First-principles data

Crystal; Symmetry; Case; Functional; Remark; Result; observed
monoclinic AsBi3; Cm; -; rVV10; -; volume 33 Å³ per atom; -
tetragonal Ti2CO2; I-4m2; -; PBE+D3(BJ); doubtful; static dielectric constant 19; -
monoclinic ordered GeS0.25Se0.75; Pm; -; rev-vdW-DF2; -; hole mass (harmonic mean over directions) 0.480 m_e; -
cubic perovskite LaTiO3; -; pressure: 4 GPa; LDA; -; density of states within about 0.2 eV of the Fermi level 0.332 states/eV per atom; -
Ti4Ge3C; Pm; -; PBE; -; "density 5.112 g/cm³; mean distance to the nearest neighbour 2.220 Å; lattice constant a 5.883 Å; lattice constant b 3.650 Å; lattice constant c 6.703 Å; β of the conventional cell 108.0 °"; -
orthorhombic Cu2WS2Se2; Fmm2; pressure: 6 GPa; PBE; -; calculated smallest direct gap 1.187 eV; -
trigonal Sn3CGe2; P3m1; -; LDA; -; lowest optical phonon at the zone centre (negative if imaginary) 43.84 cm⁻¹; -
B2 PbSe; -; -; GFN1-xTB (tight binding); -; "shear modulus (Hill average) 43.99 GPa; Young's modulus (Hill average) 117.9 GPa; energy relative to the rocksalt structure 227.6 meV/atom; Poisson's ratio (Hill average) 0.340; longitudinal speed of sound in a polycrystal 4.162 km/s; transverse speed of sound in a polycrystal 2.049 km/s"; "PbSe (Fm-3m): shear modulus = 26.2 GPa (isotropic average of measured elastic constants), Young's modulus = 64.8 GPa, Poisson's ratio = 0.28; PbSe (NaCl type, Fm-3m): longitudinal speed of sound = 3220 m/s, or 3.22 km/s, transverse speed of sound = 1760 m/s"
spinel MnCr2S4; Fd-3m; -; PW91; not the ground state; net magnetic moment 1.6 μB per atom; saturation moment per atom = 0.181 μB (spinel, 4.2 K, at 10 kOe)
cubic perovskite CsCaCl3; -; -; PBE+D3; -; "Poisson's ratio (Hill average) 0.255; longitudinal speed of sound in a polycrystal 4.174 km/s; transverse speed of sound in a polycrystal 2.393 km/s; elastic Debye temperature 249.4 K"; -
monoclinic ordered Ta0.5Nb2.5CN2; C2/m; -0.8% biaxial strain parallel to (010); r2SCAN; -; "lattice constant a 16.24 Å; lattice constant b 3.144 Å; lattice constant c 5.393 Å; density 9.277 g/cm³; mean distance to the nearest neighbour 2.176 Å; shortest distance from C to its first shell of neighbours 2.150 Å"; -
cubic MnAuNiIn; F-43m; under +2.25% shear between [110] and [001]; vdW-DF; -; "density of states within about 0.2 eV of the Fermi level 0.569 states/eV per atom; mean Fermi velocity 5.727 10⁵ m/s; spin polarisation near the Fermi level -31.29 %; largest spin moment on one atom 3.693 μB"; -